MoGeSi [I4mm], +2% biaxial strain parallel to (001) by LDA => calculated E_gap 0.00 eV
berndtite (SnS2) [P-3m1], +1.6% biaxial strain parallel to (0001) by GLLB-SC => calculated E_gap 2.03 eV [experiment: unstrained SnS2 (CdI2 type, P-3m1): band gap = 2.21 eV (single crystal, 300 K, indirect, allowed transitions, optical absorption)]
CdZn2Te3 [Cm], ordered Cm structure with 50% unlike-atom pairs by HSE06@PBE => calculated E_gap 1.64 eV
MgZn3O4 [P4/mmm] by HSE06 => calculated E_gap 3.13 eV [experiment: Mg0.25Zn0.75O (alloy, wurtzite, P63mc): band gap = 3.8 eV (film, 300 K, optical absorption)]
MoTa3O8 [Cm], under 6 GPa pressure by r2SCAN => calculated E_gap 0.00 eV
TiMoN2 [P-6m2], ε_[1-100] = -1.2%, uniaxial by PBE => calculated E_gap 0.00 eV
cubic diamond (C), +1.5% biaxial strain parallel to (001) by GW (G₀W₀@PBE) => calculated E_gap 4.93 eV [experiment: unstrained C (diamond, Fd-3m): band gap = 5.5 eV (bulk)]
In5P4As [R3m] by PBEsol (remark: doubtful: the gap is so narrow that the bands may be crossed or inverted) => calculated E_gap 0.02 eV